Compound & Space group & System & Theory & Remark & Result & experimental value \\
\hline
W$_{2}$SSe$_{3}$ & No. 156 & arsenic atom occupying a selenium lattice site (As$_{\mathrm{Se}}$) (site 3 of 3), doped with 16.7% arsenic & LDA & - & computed maximum bandgap in the neighbourhood of the Fermi energy 0.488 eV; computed occupied-unoccupied gap 0.000 eV & - \\
TiNbSi$_{4}$ & No. 22 & - & r2SCAN & - & volume 14.3 Å³ per atom & - \\
ullmannite-type PdSbTe (001) & - & 13.3-Å-thick slab & r2SCAN & doubtful: it includes the strain energy of another functional's geometry & γ$_{surf}$ 0.45 J m⁻² & - \\
AlGa$_{3}$O$_{6}$ & No. 8 & - & WC & - & E$_{mix}$ (ref. Ga$_{2}$O$_{3}$ and Al$_{2}$O$_{3}$, both C2/m) -6.539 meV atom⁻¹ & - \\
In6GaP2As5 & Cm & neutral As interstitial, 42-atom cell & PBEsol & doubtful & total spin moment per cell 0.334 μB; largest on-site spin moment 0.087 μB & - \\
Zr2Sc4VTe2 & Amm2 & - & r2SCAN & - & mean Sc–neighbor distance (2 nearest neighbors) 2.965 Å & - \\
GaAl$_{2}$Sb$_{2}$As (100) & No. 44 & 6.4-Å-thick slab & r2SCAN & - & computed band gap E$_{g}$ 0.43 eV & - \\
hexagonal ReB$_{2}$ & - & neutral interstitial oxygen (O$_{\mathrm{i}}$), Re-rich limit, 24-atom supercell & PBEsol & - & ΔE$_{f}$ 3.39 eV & - \\
GaAl$_{4}$As$_{4}$Sb (11$\bar{2}$0) & No. 160 & 6.2-Å-thick slab & optB88-vdW & - & electron affinity (EA) 4.85 eV & - \\
NiAs-type VP (10$\bar{1}$0) & - & 5.4-Å-thick slab & MS2 & - & computed band gap E$_{g}$ 0.00 eV & - \\
RuNiSi & No. 6 & neutral silicon-on-ruthenium antisite defect (Si$_{\mathrm{Ru}}$) (site 1 of 4), periodic cell with 24 atoms & r2SCAN & - & density of states within about 0.4 eV of the Fermi energy 0.558 states/eV per atom & - \\
GeSiN$_{2}$O (010) & No. 9 & 8.4-Å-thick slab & PBE+D3(BJ) & - & computed band gap E$_{g}$ 2.38 eV & - \\
M'-YTaO$_{4}$ (010) & - & 16.6-Å-thick slab & PBE & - & VBM depth below vacuum 7.55 eV & - \\
Al$_{2}$TeSe & No. 160 & neutral selenium-on-tellurium antisite defect (Se$_{\mathrm{Te}}$), periodic cell with 52 atoms & HSE06 & - & computed maximum bandgap in the neighbourhood of the Fermi energy 1.604 eV; computed occupied-unoccupied gap 1.604 eV & - \\
Sn$_{2}$Si$_{5}$C & No. 111 & - & PBEsol & - & density of states within about 0.4 eV of the Fermi energy 0.334 states/eV per atom; maximum phonon frequency at Γ (simulation cell) 559.4 cm^-1 & - \\
BaAg$_{2}$As$_{2}$ & No. 139 & - & PBEsol & - & lattice parameter along the a axis 4.492 Å; lattice parameter c 11.24 Å; theoretical density 7.360 g/cm^3; average nearest-neighbor distance 2.823 Å; shortest interatomic distance 2.642 Å & a = 4.603, c = 10.867 Å (single crystal, 295 K, single-crystal and powder X-ray diffraction) \\
beta-Ga2O3 & C2/m & (100) surface, 17.9 Å film & PBE & doubtful: it includes the strain energy of another functional's geometry & γ$_{surf}$ 0.42 J m⁻² & - \\
PtPdSi$_{2}$ & No. 26 & - & rev-vdW-DF2 & - & density of states within about 0.2 eV of the Fermi energy 0.254 states/eV per atom & - \\
TiMoN$_{2}$ (11$\bar{2}$0) & No. 187 & 7.1-Å-thick slab & PBE & - & density of states within about 0.2 eV of the Fermi energy 0.761 states/eV per atom & - \\
Tl$_{2}$TiF$_{6}$ (11$\bar{2}$0) & No. 164 & 11.8-Å-thick slab & HSE03 & - & computed direct gap E$_{g}$,dir 4.722 eV & - \\
Hf$_{2}$TiC$_{3}$ & No. 71 & - & SevenNet-l3i5 (machine-learned potential) & - & Hill-averaged shear modulus G$_{H}$ 178.4 GPa; isotropic Young's modulus in the Voigt–Reuss–Hill (VRH) scheme 429.0 GPa; Hill-averaged Poisson ratio 0.202; polycrystalline longitudinal elastic wave velocity v$_{l}$ 6.807 km/s; S-wave velocity of the polycrystalline material 4.159 km/s; elastic Debye temperature θ$_{D}$ 600.1 K & - \\
Cd$_{6}$Te$_{5}$Se & No. 157 & - & Stillinger-Weber (force field) & - & volume 32.9 Å³ per atom & - \\
Sc$_{2}$O$_{3}$ & No. 167 & - & MACE-MPA-0 (machine-learned potential) & - & formation enthalpy -3.67 eV/atom & Sc2O3 (Ia-3): formation enthalpy = -455.4 kcal/mol (298 K) \\
θ-CuGa$_{2}$ & - & iron atom occupying a copper lattice site (Fe$_{\mathrm{Cu}}$), on 1 of 8 sublattice sites & LDA & - & density of states within about 0.4 eV of the Fermi energy 0.306 states/eV per atom & - \\